First-principles data

Q: What does HISS+SOC give for In<sub>2</sub>Sc<sub>2</sub>LuN<sub>5</sub> (Imm2, no. 44)?
A: The calculated smallest valence-to-conduction band gap at the same k-point is 2.969 eV.

Task: estimate the GGA-PBEsol result for Cd<sub>4</sub>SSe<sub>2</sub>Te (I-42m, no. 121) (with the lattice vectors of Hg<sub>4</sub>SSe<sub>2</sub>Te).
Answer: calculated smallest valence-to-conduction band gap at the same k-point 0.514 eV

Q: What does r²SCAN give for IrRbSe<sub>2</sub> (R-3m, no. 166)?
A: The enthalpy of formation is -0.7 eV/atom.

When ScCo2Sn (Fm-3m) at ambient pressure is measured, the saturation moment per atom is 0.255 μB (at 4.2 or 5 K).
Q: What does optB86b-vdW give for ScCo2Sn (Fm-3m) (at 20 GPa)?
A: The magnetic moment is 0.3 μ_B/atom.

Q: What does HSE06 give for InZnAg<sub>2</sub> (Cmmm, no. 65)?
A: The lowest q = 0 optical phonon frequency ν<sub>opt</sub> (minus sign if imaginary) is 41.34 cm^-1.

Q: What does PET-OMAD-S (machine-learned potential) give for GaInCu<sub>2</sub>Se<sub>4</sub> (I-4, no. 82)?
A: The bulk modulus B<sub>0</sub> is 63 GPa.

Task: estimate the r²SCAN result for ordered Fe<sub>3</sub>Sn<sub>0.5</sub>Ge<sub>0.5</sub> (P4/mmm, no. 123) (with the lattice vectors of Fe<sub>6</sub>AlGe).
Answer: density of states within about 0.2 eV of the Fermi energy 0.440 states/eV per atom, spin polarisation of the electronic states near the Fermi level -3.95 % and largest single-site spin moment (m<sub>max</sub>) 2.653 μ_B

Task: estimate the GGA-PBEsol result for rhombohedral Ca<sub>3</sub>SiO<sub>5</sub> (R3m, no. 160) ((10-10) biaxial strain, ε = -1.2%).
Answer: strain energy per atom 2.312 meV/atom and average in-plane stress (tensile positive) -2.333 GPa

Task: estimate the r²SCAN result for HgMnS<sub>2</sub> (P3m1, no. 156).
Answer: magnetic moment 1.2 μ_B/atom

Q: What does HSE06 give for MnNi<sub>2</sub>Co (R-3m, no. 166)?
A: The enthalpy of formation is 0.0 eV/atom.

Task: estimate the PBE0 result for Li<sub>2</sub>RbCsS<sub>2</sub> (P4mm, no. 99).
Answer: calculated E<sub>g</sub> 4.4 eV

Q: What does GGA-PBEsol give for NaLi2Au3C6 (R32)?
A: The calculated E<sub>g</sub> is 1.4 eV.

Task: estimate the MACE-MPA-0 (machine-learned potential) result for Y<sub>3</sub>PBi<sub>2</sub> (P-3m1, no. 164).
Answer: shear modulus (VRH average) 34.85 GPa, VRH Young's modulus 87.68 GPa, elastic constant C<sub>11</sub> 99.65 GPa, elastic constant C<sub>12</sub> 30.76 GPa, elastic constant C<sub>13</sub> 46.92 GPa and elastic constant C<sub>33</sub> 95.69 GPa

Task: estimate the HSE06 result for Al<sub>2</sub>Ga<sub>3</sub>AsSb<sub>4</sub> (Imm2, no. 44) (uniaxial strain ∥ [010]: +1.5%).
Answer: a-axis length 4.283 Å, unit cell dimension b 4.353 Å, c lattice constant 30.07 Å, crystallographic density D<sub>x</sub> 4.889 g/cm3, average nearest-neighbor distance 2.614 Å and d<sub>min</sub>(As–first shell) 2.523 Å

Task: estimate the HSE06 result for IrCdLiH<sub>6</sub> (F-43m, no. 216).
Answer: crystallographic density D<sub>x</sub> 6.767 g/cm3, average nearest-neighbor distance 1.820 Å, a-axis length 6.781 Å and mean distance between the lithium site and the 12 closest atoms 2.398 Å

Task: estimate the HISS result for ordered PbSe<sub>0.8</sub>Te<sub>0.2</sub> (R-3m, no. 166).
Answer: calculated E<sub>g</sub> 0.9 eV

Q: What does LDA give for RbH (Pm-3m, no. 221) (remark: without LO-TO splitting)?
A: The ω<sub>max</sub>(Γ) is 455 cm^-1.

Experimentally, SnSrO3 (Pnma) has a volume of 13.13 Å³/atom (diffraction).
Task: estimate the rigid-ion Morse (force field) result for SnSrO<sub>3</sub> (C2/m, no. 12) (remark: doubtful: it relaxed to a cell whose proportions differ from the given one's by over 8%).
Answer: V/N 15 Å3/atom

Task: estimate the PBEsol+D3(BJ) result for CdBa<sub>2</sub>H<sub>6</sub> (Fm-3m, no. 225).
Answer: static dielectric constant κ 19

Q: What does SCAN+rVV10 give for MnPt5 (Cmmm) (+1% biaxial strain in the (010) plane)?
A: The magnetic moment is 0.9 μ_B/atom.

Task: estimate the HSE06+D3 result for Sc2SSe2 (R-3m).
Answer: calculated E<sub>g</sub> 2.0 eV

Q: What does HSE06 give for CdB<sub>2</sub>TiO<sub>6</sub> (R-3, no. 148)?
A: The V/N is 10 Å3/atom.

Task: estimate the SCAN result for TiRhAl5 (P4/mmm).
Answer: density of states within about 0.2 eV of the Fermi energy 0.361 states/eV per atom

In experiments on TaLuO4 (P2/c), the volume is 11.92 Å³/atom (diffraction).
Q: What does GGA-PBEsol give for TaLuO<sub>4</sub> (Cmcm, no. 63)?
A: The V/N is 15 Å3/atom.